DFT results

Crystal, Symmetry, Functional, Volume [Å³ per atom], observed
tellurium tetraiodide (TeI₄), "I4₁/amd, #141", OFR2, 42.1, -
antifluorite potassium oxide, -, hybrid DFT (HSE06), 21.8, volume 22.22 Å³/atom (diffraction)